{"formula": "K3Na2RhF9", "sg": "C2/m", "xc": "DFT-r2SCAN", "V/N [Å³ per atom]": 15.3}
{"formula": "La2Pt6Si", "sg": "P-3m1", "xc": "DFT-r2SCAN", "V/N [Å³ per atom]": 18.8}
{"formula": "Pd8Ge2Se", "sg": "C2/m", "xc": "DFT-r2SCAN", "V/N [Å³ per atom]": 15.5}
{"formula": "NaAgCl2", "sg": "R-3m", "xc": "DFT-r2SCAN", "V/N [Å³ per atom]": 21.7}
{"formula": "trigonal SnSr2Se3", "sg": "#164", "xc": "r2SCAN+rVV10", "V/N [Å³ per atom]": 29.5}
{"formula": "tetragonal Rh5RuNi2", "sg": "#139", "xc": "DFT-r2SCAN", "V/N [Å³ per atom]": 13.2}
{"formula": "Ni3Sb", "sg": "Pm-3m", "xc": "DFT-r2SCAN", "V/N [Å³ per atom]": 12.6, "measured": "Ni3Sb (Pmmn): volume 13.02 Å³/atom (diffraction)"}
{"formula": "hexagonal Pt3Ni2Ca", "sg": "#191", "xc": "DFT-r2SCAN", "V/N [Å³ per atom]": 16.4}
{"formula": "Y2Ni3RhP4", "sg": "P-4m2", "xc": "DFT-r2SCAN", "V/N [Å³ per atom]": 14.6}
{"formula": "CaMgAuIn", "sg": "Cmc21", "xc": "DFT-r2SCAN", "V/N [Å³ per atom]": 23.4}
{"formula": "monoclinic Cu2NiMg8", "sg": "#12", "xc": "DFT-r2SCAN", "V/N [Å³ per atom]": 18.1}
{"formula": "Fr2LiMoI6", "sg": "Fm-3m", "xc": "r2SCAN+U+rVV10", "V/N [Å³ per atom]": 39.4}